Simulation summary

Calculations on YNbO4 (#141) (in the unit cell of YVO4) with SOGGA yield a mean electronic relative permittivity of 4.201, a long-wavelength refractive index (mean over directions) of 2.050 and a birefringence (extraordinary less ordinary index) of 0.148.
With MACE-MPA-0+D3(BJ) (machine-learned potential), we obtain for AgAlSnTe4 (I-4) a bulk modulus of 31 GPa.
With r2SCAN+D3(BJ), we obtain for KNbSe3 (#148) an energy of formation of -1.05 eV/atom.
With r2SCAN+D3(BJ)-ATM, we obtain for YBS3 (C2/m) (+0.75% biaxial strain in the (001) plane) a volume of 18.1 Å³/atom.
With r2SCAN, we obtain for Zr2RuSi2 (#71) a volume of 16.7 Å³/atom.
With r2SCAN, we obtain for Ti2VSi3 (Amm2) (+0.8% biaxial strain in the (100) plane) a calculated band gap of 0.00 eV.
With PET-OMat-S (machine-learned potential), we obtain for Mg3Au2Cu (#65) (remark: without LO-TO splitting) a top optical phonon of 275 cm-1.
With PBEsol, we obtain for SrBiBS4 (#12) (+1.2% (100) biaxial strain) (remark: without LO-TO splitting) a top optical phonon of 886 cm-1.
Measurements on AgAlS2 (chalcopyrite, I-42d) find a band gap of 3.13 eV. Calculations on AgAlS2 (P3m1) with DD-RSH-CAM yield a calculated band gap of 2.97 eV.
With MACE-MPA-0 (machine-learned potential), we obtain for Pd7Fe (Fm-3m) a lowest optical phonon at the zone centre (negative if imaginary) of 62.01 cm⁻¹.
Calculations on CaIrSn (#129) (+3% biaxial (001) strain at constant perpendicular cell length) with PBEsol yield a density of states within about 0.2 eV of the Fermi level of 0.551 states/eV per atom, an energy relative to the unstrained cell of 22.66 meV/atom and a mean in-plane stress, positive in tension of 4.934 GPa.
Measurements on RuSbTe (P21/c) find a band gap of 0.5 eV (thermal gap, from data above 500 K, resistivity vs temperature). Calculations on arsenopyrite-type RuSbTe with WC yield a calculated band gap of 0.72 eV.
Calculations on RbGaBr6 (#1) with r2SCAN yield a volume of 39.4 Å³/atom.
Calculations on ScGa2AlN4 (Amm2) (-0.75% uniaxial strain along [100]) with evGW0@r2SCAN yield a calculated band gap of 3.84 eV.
Calculations on MgHfRuPt (#216) with r2SCAN yield a volume of 16.2 Å³/atom.
In the lab, GeO2 (hexagonal, P3121) shows a formation enthalpy of -132.6 kcal/mol. With LDA, we obtain for GeO2 (#12) an energy of formation of -2.01 eV/atom.
With PBEsol, we obtain for V3Re5 (#123) (remark: without LO-TO splitting) a top optical phonon of 303 cm-1.
With HISS, we obtain for CaCd2ZnS4 (#160) a volume of 25.0 Å³/atom.
With r2SCAN, we obtain for HfAuIn (F-43m) an energy of formation of -0.51 eV/atom.
When YbCo2 (Fd-3m) is measured, the volume is 15.04 Å³/atom (diffraction). With SOGGA, we obtain for C15 YbCo2 (remark: doubtful) a volume of 13.5 Å³/atom.
With HSE03, we obtain for spinel CdIn2O4 (#227) (-1% (110) biaxial strain) a calculated band gap of 2.32 eV.
In experiments on CdTe (F-43m), the volume is 34.01 Å³/atom (diffraction). Calculations on cinnabar-phase CdTe with Stillinger-Weber (force field) yield a volume of 32.1 Å³/atom.
Calculations on MgHg2S3 (#44) with LDA yield a calculated smallest direct gap of 0.419 eV.
With PET-OMAD-S (machine-learned potential), we obtain for TaW3Mo4 (Pmm2) (remark: without LO-TO splitting) a top optical phonon of 251 cm-1.